When Sr2TiN2Br2 (I4/mmm, no. 139) is calculated with PBEsol, the mean atomic volume is 19.5 Å³/atom.
We ran SevenNet-l3i5 (machine-learned potential) on cubic barium zirconate (Pm-3m, no. 221) (started as R3m) and found that its mean atomic volume is 15.4 Å³/atom. In experiments on BaZrO3 (Pm-3m), the volume is 14.73 Å³/atom (diffraction).
We ran MACE-MPA-0 (machine-learned potential) on Pb4HgSnTe6 (P-3m1) and found that its mean atomic volume is 33.9 Å³/atom.
We ran PET-OMAD-S (machine-learned potential) on HgZn3Se2Te2 (P3m1, no. 156) (-3% biaxial strain in the (0001) plane) and found that its mean atomic volume is 25.6 Å³/atom.
We ran r²SCAN on WC-type molybdenum phosphide and found that its mean atomic volume is 14.4 Å³/atom. Experiment gives it a volume of 14.35 Å³/atom (diffraction).
We ran PBE+D3(BJ) on CsSb2Se4 (P-1, no. 2) and found that its mean atomic volume is 30.5 Å³/atom.
When the yttrium scandium nitride Y2Sc3N5 (C2/m, no. 12) (+1% biaxial strain in the (100) plane) is calculated with PBEsol, the mean atomic volume is 12.7 Å³/atom.
We ran PBE+U on GdNi4Sn2 intermetallic (P4_2/mnm, no. 136) and found that its mean atomic volume is 16.6 Å³/atom.
We ran RPBE on PbMgSeTe (P3m1) and found that its mean atomic volume is 38.8 Å³/atom.
We ran r²SCAN on thortveitite-type zinc pyrophosphate (at 3 GPa) and found that its mean atomic volume is 10.5 Å³/atom. Experiment gives Zn2P2O7 (C2/c) at ambient pressure a volume of 11.02 Å³/atom (350 K, diffraction).
We ran PBE on Ir2Cu3Al3 intermetallic (P-6m2, no. 187) (at 6 GPa) and found that its mean atomic volume is 14.3 Å³/atom.
We ran PBEsol on the zirconium nickel silicide ZrNiSi2 (Pmm2, no. 25) and found that its mean atomic volume is 14.8 Å³/atom.